Simulation summary

According to r²SCAN+rVV10, BaCuO2 (Cmmm) (+0.8% uniaxial strain along [010]) has an energy relative to the unstrained cell of 0.699 meV/atom and a uniaxial stress, positive in tension of 1.856 GPa.
At the GGA-PBEsol level, orthorhombic Co7Ni5 (No. 25) (+3% [001] uniaxial strain) shows a lattice constant a of 2.419 Å, a lattice constant b of 7.278 Å, a lattice constant c of 7.146 Å, a density of 9.318 g/cm³, a mean distance to the nearest neighbour of 2.415 Å and a shortest distance from Ni to its first shell of neighbours of 2.419 Å.
At the MACE-MPA-0 (machine-learned potential) level, tetragonal Pb3Sn3S2Te4 (No. 99) shows a volume of 32 Å³ per atom.
At the r²SCAN level, layered perovskite Sr2MoO4 shows a density of 5.652 g/cm³, a mean distance to the nearest neighbour of 2.135 Å, a lattice constant a of 3.899 Å, a lattice constant c of 12.96 Å and a mean distance from the Mo site to its 6 nearest neighbours of 2.004 Å. In the lab, it shows a = 3.92, c = 12.84 Å (K2MgF4 type).
According to r²SCAN, NpAu2Ge2 (I4/mmm) (+0.75% uniaxial strain along [100]) (remark: not the ground state; doubtful: the cells may be in different spin or electronic states, so their differences needn't come from the stated change) has a magnetic moment of 0.8 μB per atom.
At the r²SCAN level, TaAs2 (C2/m) (-1.5% uniaxial strain along [010]) shows an energy relative to the unstrained cell of 2.756 meV/atom and a uniaxial stress, positive in tension of -3.171 GPa.
According to r²SCAN, VO (F-43m) (remark: not the ground state) has a density of 4.640 g/cm³, a mean distance to the nearest neighbour of 1.981 Å, a lattice constant a of 4.576 Å and a shortest distance from V to another atom of 1.981 Å. Measurements on VO (cubic, defect NaCl type, Fm-3m) find a density of 5.76 g/cm³.
According to WC, zinc-blende ZnSe has a volume of 23 Å³ per atom. Experimentally, ZnSe (F-43m) has a volume of 22.76 Å³/atom (diffraction).
According to r²SCAN, orthorhombic HMnOCl (No. 36) has a magnetic moment of 0.0 μB per atom.
At the HSE level, monoclinic Y2In4O9 (No. 8) (+2% biaxial strain parallel to (001), zero out-of-plane strain) shows a calculated band gap of 2.7 eV.
According to MS-PBEl, tetragonal ScRuZn5 (No. 123) ((001) plane strained biaxially by +1.2%) has a calculated band gap of 0.0 eV.
At the HSE level, tetragonal CoPt5Si3 (No. 119) shows a density of states within about 0.2 eV of the Fermi level of 0.130 states/eV per atom.
At the HSE level, tetragonal Cu2MnCl4 (No. 82) shows a hole mass (harmonic mean over directions) of 1.740 m_e and a largest spin moment on one atom of 4.532 μB.
At the GGA-PBEsol level, GeSiC (I41md) shows a volume of 14 Å³ per atom.
According to LAK, hexagonal ordered MoS0.5Te1.5 (No. 187) (P3m1 atomic arrangement with 12% mixed pairs) (remark: doubtful: it includes the strain energy of another functional's geometry) has an energy relative to the P3m1 order with 22% unlike pairs of 10.79 meV/atom.
At the SCAN level, cubic Ba2SnTiO6 (No. 225) shows a formation energy of -3.0 eV per atom.
According to LDA, orthorhombic Cr2Pt2AgAu3 (No. 69) (remark: doubtful: it includes the strain energy of another functional's geometry) has a formation energy of 0.1 eV per atom.
At the SG4 level, KBa2BiO5 (Immm) (-1% biaxial strain in the (010) plane) shows a calculated smallest direct gap of 1.651 eV.
At the SevenNet-l3i5 (machine-learned potential) level, rhombohedral FePdF6 (No. 148) shows a lowest optical phonon at the zone centre (negative if imaginary) of 91.07 cm⁻¹.
According to r²SCAN+D4, C2H8N2 (P21/c) (at 1 GPa) has a volume of 6 Å³ per atom. Experiment gives C2H8N2 (P21/c) at ambient pressure a volume of 6.74 Å³/atom (296 K, diffraction).
At the r²SCAN level, tetragonal WPd9Au2 (No. 139) (remark: doubtful) shows a density of states within about 0.4 eV of the Fermi level of 0.830 states/eV per atom.
At the WC level, tetragonal cadmium aluminum oxide (CdAl2O4) (No. 111) shows a formation energy of -2.3 eV per atom. Experimentally, CdAl2O4 (phase not stated) has a formation enthalpy of -1919 kJ/mol (298 K).
At the HSE level, SrRuTeO6 (P312) (-1.5% biaxial strain in the (0001) plane) shows a magnetic moment of 0.2 μB per atom.
At the HSE06+BSE level, Na5InF8 (R-3m) (started as C2/m) shows a median energy of the optical transitions of 11.56 eV.
At the PET-MAD-S 1.6+D3(BJ) (machine-learned potential) level, monoclinic FrK2AgAu2P2 (No. 12) shows a lowest optical phonon at the zone centre (negative if imaginary) of 31.95 cm⁻¹.
At the LDA level, tetragonal FeRh4AuGa2 (No. 123) shows a formation energy of -0.3 eV per atom.
According to HSE, tetragonal Mn2Fe5Pd (No. 99) (remark: doubtful: it includes the strain energy of another functional's geometry) has a formation energy of 0.2 eV per atom.
According to PBEsol+SOC, Y2Mn3NiSi4 (P-4m2) has a magnetic moment of 0.3 μB per atom.
At the r²SCAN level, BaSrZnLaTe4 (P2/m) shows a volume of 36 Å³ per atom.
According to LDA, cubic HfFe5 (No. 216) ((001) plane strained biaxially by +1%) has a density of states within about 0.2 eV of the Fermi level of 1.170 states/eV per atom, a spin polarisation near the Fermi level of -29.54 %, a largest spin moment on one atom of 2.702 μB, a magnetocrystalline anisotropy (positive for an easy axis) of -0.011 meV/atom, a magnetocrystalline anisotropy per volume (positive for an easy axis) of -0.141 MJ/m³ and an orbital moment of the most magnetic element of 0.067 μB.
According to HSE, Mg2Zn3SSe4 (R3m) (-1.5% biaxial strain in the (10-10) plane) has a calculated smallest direct gap of 2.722 eV.
According to vdW-DF-C09, Cu3Au-type VPt3 has an elastic constant C12 of 231.4 GPa, an elastic constant C44 of 165.4 GPa, a largest spin moment on one atom of 1.383 μB, a Poisson's ratio (Hill average) of 0.309, a longitudinal speed of sound in a polycrystal of 4.998 km/s and a transverse speed of sound in a polycrystal of 2.625 km/s. In experiments on VPt3 (phase not stated), the ordered moment is 1 μB (for V, 1.7 K, atomically ordered).